Computed values

compound	symmetry	system	theory	remark	result	experiment
HfPd	Cmcm	-	GGA-PBE	-	energy of formation -0.66 eV/atom	formation enthalpy = -134.8 kJ/mol (high-temperature mixing calorimetry at 1400 K)
Zr₇Ta₃N₅	P4mm	-	r²SCAN	-	volume 14.8 Å³/atom	-
CrTcF₈	C2/c	-	r²SCAN	-	calculated least direct gap 0.06 eV	-
MnAlSb₂O₆	P1	-	r2SCAN+rVV10	the magnetic order is undecided	net moment 0.40 μB/atom	-
MgIn2Po4	I-42m	-	HSE	-	calculated band gap 0.50 eV	-
MnRhSi	Ima2	-	r²SCAN	-	largest atomic moment 3.76 μB; magnetisation 1.11 T; size of the spin polarisation at Fermi level 33 %; lead of parallel spins over the best other order 44 meV per magnetic atom	-
rocksalt LaSb	Fm-3m	spin-paired calculation	r²SCAN	-	volume 35.3 Å³/atom	LaSb (Fm-3m): volume = 34.17 Å³/atom (diffraction)
La₄I₂BrCl₃	Cm	-	HSEsol	-	volume 36.1 Å³/atom	-
Mg2SiS4	Pc	-	r²SCAN	-	net moment 0.00 μB/atom	-
Cs₂ThO₃	Immm	-	r2SCAN+rVV10	-	density 6.74 g/cm³; cohesive energy 5.34 eV/atom	Cs2ThO3 (cubic): density = 6.349 g/cm³ (theoretical (X-ray) density)
calcite-type VBO₃	-	-	r2SCAN+U	-	calculated band gap 1.13 eV	-
TlAgHgTe2	Cmc21	-	G0W0@r2SCAN (with r2SCAN's spin-orbit coupling added)	-	calculated least direct gap by G0W0 with spin-orbit coupling 1.65 eV; calculated excess of the least direct gap over the band gap by G0W0 with spin-orbit coupling 0.32 eV	-
Na₂NiF₄	Cm	-	r2SCAN+rVV10	-	calculated least direct gap 3.29 eV	-
Sr₂FeRuO₆	P4/mbm	-	r2SCAN+U	-	volume 12.1 Å³/atom	-
LuRh₂In	Fm-3m	-	r²SCAN	-	density 11.89 g/cm³; cohesive energy 5.28 eV/atom; states at Fermi level 0.22 per eV per atom	-
Li₄CoMn₂N₃	C2	-	r2SCAN+rVV10	-	energy of formation -0.41 eV/atom	-
NaScI₄	Cmcm	-	r2SCAN+rVV10	-	energy of formation -1.32 eV/atom	-
RbTlSbF₅	Cm	-	r2SCAN+rVV10	-	density 5.91 g/cm³; energy above competing phases 13 meV/atom; cohesive energy 3.86 eV/atom	-
RhNbO₄	Cmm2	-	HSE	-	calculated least direct gap 2.08 eV	-
Na₃LaSb₂	P-3m1	-	r2SCAN+rVV10	-	volume 27.9 Å³/atom	-
CeV₂O₇	Cmc2₁	-	r²SCAN	-	density 4.89 g/cm³; energy above competing phases 89 meV/atom; cohesive energy 6.09 eV/atom	-
Bi₂O₃	P-3m1	-	r2SCAN+rVV10	-	bulk modulus 132 GPa	Bi2O3 (alpha, monoclinic, P21/c): bulk modulus = 85.4 GPa (powder, 300 K, high-pressure synchrotron XRD)
YFe₂Co₃	P6/mmm	transition: Curie	PBE force theorem, Monte Carlo	-	Curie temperature by the force theorem 1363 K	-
Cs₂FeO(PO₄)	C222₁	-	r2SCAN+U	-	calculated band gap 3.35 eV	-